We ran PET-OMAD-S (machine-learned potential) on Sc2Ag2C in R-3m and found that its volume is 16.7 Å^3/atom.
We ran GGA-PBEsol on W in Im-3m and found that its volume is 15.7 Å^3/atom. Measurements on W (Im-3m) find a volume of 15.85 Å³/atom (298 K, diffraction).
When La4P4SeS3 in Pmn2_1 is calculated with PET-OMAD-S+D3(BJ) (machine-learned potential), the volume is 22.1 Å^3/atom.
When Ga2PSb in P3m1 is calculated with r²SCAN, the volume is 24.4 Å^3/atom.
When Sc3As2S in C2/c is calculated with r²SCAN, the volume is 19.7 Å^3/atom.
We ran EAM (force field) on Ag5AuCu10 in Immm and found that its volume is 14.2 Å^3/atom.
When TaWMo2 in Imm2 is calculated with EAM (force field), the volume is 16.3 Å^3/atom.
When Cd2SnSe3S in P1 is calculated with GGA-PBEsol, the volume is 27.0 Å^3/atom.
When NaCl-type ScSe is calculated with GGA-PBEsol, the volume is 19.6 Å^3/atom. Experimentally, ScSe (Fm-3m) has a volume of 20.09 Å³/atom (diffraction).
When NaAsS2 in C2/c is calculated with r²SCAN, the volume is 22.5 Å^3/atom. Measurements on NaAsS2 (P21/c) find a volume of 23.13 Å³/atom (diffraction).
We ran PET-OMat-S (machine-learned potential) on FeCo3Rh4As8 in Cm and found that its volume is 14.8 Å^3/atom.
We ran r²SCAN on Ba3RaTe4 in Pm-3m and found that its volume is 45.1 Å^3/atom.
When SnAs in P6_3/mmc is calculated with r²SCAN, the volume is 24.2 Å^3/atom.
We ran BEEF-vdW on NbV3Mo2Al2 in C2 and found that its volume is 15.0 Å^3/atom.
We ran WC on Zn2PN3 in Cmc21 and found that its volume is 10.5 Å^3/atom.
We ran r²SCAN on TaW4Mo in P-3m1 and found that its volume is 16.1 Å^3/atom.
When YLuCu4O8 in I-4 is calculated with SevenNet-l3i5 (machine-learned potential), the volume is 10.9 Å^3/atom.
We ran r²SCAN on SrHBr2 in Pm and found that its volume is 26.6 Å^3/atom.
When Mn2CoGe in F-43m is calculated with r²SCAN, the volume is 13.2 Å^3/atom.
We ran GGA-PBEsol on Ag5Al4 in I4/mmm and found that its volume is 16.1 Å^3/atom.
When Ta2OsRu in C2 is calculated with PET-MAD-S 1.6 (machine-learned potential), the volume is 15.9 Å^3/atom.
When Au2MgGeS3Se in Cm is calculated with GGA-PBEsol, the volume is 22.0 Å^3/atom.
When In3AlGaP5 in C222_1 is calculated with r²SCAN, the volume is 23.5 Å^3/atom.
When RhSbS in P2_13 is calculated with HSE, the volume is 18.2 Å^3/atom.